[DFT-PBEsol] LuPO4 [P4/nbm]: V/N = 10.4 Å3/atom [measured: LuPO4 (I41/amd): volume 11.45 Å³/atom (diffraction)]